Simulation summary

| Crystal | Symmetry | Method | Remark | Highest optical phonon frequency at Γ [cm⁻¹] | experimental value |
|---|---|---|---|---|---|
| Na3Ba3PBi2 | P-62m | MACE-MPA-0 (machine-learned potential) | without LO-TO splitting | 178 | - |
| Au2Ag3 | C2/m, #12 | PET-OMAD-S (machine-learned potential) | without LO-TO splitting | 151 | - |
| Hf2NiAsP | P63/mmc, #194 | MACE-MPA-0 (machine-learned potential) | without LO-TO splitting | 427 | - |
| Hf2ZrS4Se2 | Cm | PET-OMat-S+D3(BJ) (machine-learned potential) | without LO-TO splitting | 320 | - |
| KBiSeTe | R3m, #160 | DFT (PBEsol) | without LO-TO splitting | 144 | - |
| RbLi2BiCl6 | R-3 | MACE-MPA-0 (machine-learned potential) | without LO-TO splitting | 317 | - |
| ordered Ta0.25Nb0.75O2 | Immm, #71 | MACE-MPA-0 (machine-learned potential) | without LO-TO splitting | 687 | - |
| Au3AgCu2 | P4/mmm, #123 | DFT (PBEsol) | without LO-TO splitting | 202 | - |
| ZrIr2In | I4/mmm | PET-MAD-S 1.6 (machine-learned potential) | without LO-TO splitting | 216 | - |
| Hf4VC5 | I4/mmm, #139 | PET-MAD-S 1.6 (machine-learned potential) | without LO-TO splitting | 736 | - |
| V7Co | I4/mmm, #139 | MEAM (force field) | without LO-TO splitting | 253 | - |
| PdAu2Zn6 | C2/m | DFT (PBEsol) | without LO-TO splitting | 193 | - |
| Y3ZnAl2 | P-3m1 | MACE-MPA-0 (machine-learned potential) | without LO-TO splitting | 237 | - |
| TiCoAs | Pnma, #62 | SevenNet-l3i5 (machine-learned potential) | without LO-TO splitting | 271 | - |
| Mn2Fe2PdNi3 | P4/mmm, #123 | PET-OMat-S (machine-learned potential) | without LO-TO splitting | 255 | - |
| Pt2GeSi2 | P21/m, #11 | DFT (PBEsol) | without LO-TO splitting | 421 | - |
| Ca2Ag | I4/mmm | MACE-MPA-0 (machine-learned potential) | without LO-TO splitting | 153 | - |
| Ca5RhPd4 | P4/mmm, #123 | DFT (PBEsol) | without LO-TO splitting | 262 | - |
| BaRuCoO5 | C2/c, #15 | DFT (PBEsol) | doubtful; without LO-TO splitting | 733 | - |
| GdScO3 (gadolinium scandate) | P21/m, #11 | rigid-ion Morse (force field) | without LO-TO splitting | 831 | GdScO3 (Pnma): highest zone-centre phonon = 669 cm⁻¹ (single crystal, polarized Raman scattering at room temperature) |
| BaMgAu2Zn2 | P-3m1, #164 | PET-OMAD-S (machine-learned potential) | without LO-TO splitting | 215 | - |
| YSc2N | R-3m, #166 | SevenNet-0 (machine-learned potential) | without LO-TO splitting | 449 | - |
| Hf2TiGe2 | P4/mbm, #127 | DFT (PBEsol) | without LO-TO splitting | 275 | - |
| Zr4TiZn | Cmmm, #65 | MACE-MPA-0 (machine-learned potential) | without LO-TO splitting | 151 | - |
| VTaC2 | C2/m, #12 | PET-MAD-S 1.6 (machine-learned potential) | without LO-TO splitting | 710 | - |
| V3Rh7 | C2/m, #12 | DFT (PBEsol) | without LO-TO splitting | 263 | - |
| Ni3Ag3Sn2 | R-3m | MACE-MPA-0 (machine-learned potential) | without LO-TO splitting | 211 | - |
| BaAu2SiSe4 | I222 | DFT (PBEsol) | without LO-TO splitting | 403 | - |
| Ca2Fe2Ge2N | C2/m, #12 | DFT (PBEsol) | without LO-TO splitting | 902 | - |
| ordered W0.5Mo0.5Pt2 | P4/mmm, #123 | PET-OMAD-S (machine-learned potential) | without LO-TO splitting | 234 | - |
| Nb2CoNi3 | P63/mmc | SevenNet-l3i5 (machine-learned potential) | without LO-TO splitting | 367 | - |
| Fe2Co2Ni | I4mm, #107 | DFT (PBEsol) | without LO-TO splitting | 308 | - |